Simulation summary

Crystal, Symmetry, System, Theory, Remark, Result, measured
Fe4CoPt2Ni, Amm2, "Ga substituting for Pt (site 1 of 2), 25% Ga", PBEsol, -, lattice parameter a 4.154 Å; lattice constant b 5.118 Å; c lattice constant 8.942 Å; ⟨d⟩ from the doped site to its 12 NNs 2.564 Å; atomic volume change ΔΩ/Ω_0 -1.899 %, -
Hf2 O8 Si1 Sn1, Imm2, "neutral vacant Hf site (site 2 of 2), 24-atom simulation cell", PBE, -, cell spin magnetic moment 3.953 μ_B; largest atomic spin magnetic moment 0.375 μ_B, -
Ga1 In2 Sb3, P3m1, "neutral In-on-Ga antisite, 24-atom supercell, elemental reference states", PET-MAD-S 1.6 (machine-learned potential), -, ΔE_f -0.10 eV, -
Al1 N3 Sc2, I4/mmm, -, r2SCAN, -, bulk modulus B_0 219 GPa, -
α-quartz SiO2, P3221, "(0001) surface, 5.4 Å film", MACE-MPA-0 (machine-learned potential), -, surface energy γ 2.20 J/m^2, "SiO2 (quartz, P3121): mean surface energy = 0.78 J/m² (powder)"
P1 Ti2, P31m, "substitutional Sb impurity at the P site (site 2 of 2), 1 of 9 replaced", PBE, "doubtful: the average over energy may be far from the value at the Fermi level itself, and can even change the other way", DOS within ~0.4 eV of E_F 0.759 states/eV per atom, -
titanium disilicide (010), Immm, film thickness 5.1 Å, RPBE, -, DOS at E_F 0.840 states/eV per atom, -
Ba1 Fe2 P2 (101), I4/mmm, film thickness 14.5 Å, PET-OMat-S (machine-learned potential), -, surface energy γ 1.21 J/m^2, -
ZrTiSi4, Amm2, "(010) surface, 3.6 Å film", PBEsol, -, vacuum work function 4.37 eV, -
Cu2 Ni1 Sn1 (100), Ama2, film thickness 4.3 Å, PBE, -, ⟨d_NN⟩ 2.549 Å; vertical distance between the film's topmost and bottommost nuclei 2.719 Å; shortest interatomic distance d_min 2.451 Å, -
As1 K2 O6 Ta1, Fm-3m, -, r2SCAN, -, V/N 11.4 Å³ per atom, -
Mg2TiGeO6, R3, -, MACE-MPA-0 (machine-learned potential), -, Hill shear modulus 82.33 GPa; Hill-averaged Young's modulus 210.4 GPa; highest phonon frequency at q = 0 for the cell used in the calculation 684.3 1/cm; MgTiO3–MgGeO3 mixing energy (R-3 endmembers as reference) 27.67 meV atom⁻¹; Poisson's ratio ν_H in the Hill approximation 0.278; polycrystalline longitudinal elastic wave velocity v_l 7.932 km/s, -
face-centered cubic palladium (111), -, film thickness 6.8 Å, r2SCAN, -, vacuum work function 5.26 eV, "work function = 5.67 eV ((111) face, from a review of measurements)"
chalcopyrite-type zinc tin phosphide (110), -, film thickness 6.0 Å, GLLB-SC, -, calculated band gap E_g 0.67 eV, "bulk ZnSnP2 (chalcopyrite, I-42d): band gap = 1.45 eV"
Mo1 Se1 Te1, Pmn21, -, r2SCAN+D3(BJ), -, enthalpy of formation -0.45 eV per atom, -
NiCuAl2, P4/mmm, "Pt substituting for Ni, 12.5% Pt", LDA, -, DOS within ~0.4 eV of E_F 0.241 states/eV per atom, -
Cd3 S2 Te2 Zn1, Cmm2, -, LDA, -, V/N 26.4 Å³ per atom, -
α-gallium nitride, -, "neutral O interstitial, supercell size: 36 atoms, chemical potential limit: Ga-rich", MACE-MPA-0 (machine-learned potential), -, ΔE_f 1.45 eV, -
nickel diarsenide, P-1, "neutral vacant Ni site, supercell size: 30 atoms, chemical potential limit: Ni-rich", PBE, doubtful: it includes the strain energy of another functional's geometry, ΔE_f 1.37 eV, -
Ga1 In1 O3 (0001), R-3, film thickness 9.4 Å, PBE+D3, -, ionization potential 6.48 eV, -
Cd1 Mg1 O5 Zn3, Cm, -, PBEsol, -, m_e* 0.15 mₑ, -
L11 NiCu, R-3m, "(11-20) surface, 4.9 Å film", LDA, -, calculated band gap E_g 0.00 eV, -
germanium diiodide, R-3m, -, rev-vdW-DF2, -, lattice parameter a 4.234 Å; c lattice constant 20.82 Å; theoretical density 5.030 g/cm^3; ⟨d_NN⟩ 3.018 Å; average layer-to-layer distance 6.941 Å, -
Ge4 Nb1 Ti1, F222, -, PBEsol, -, DOS within ~0.2 eV of E_F 0.331 states/eV per atom, -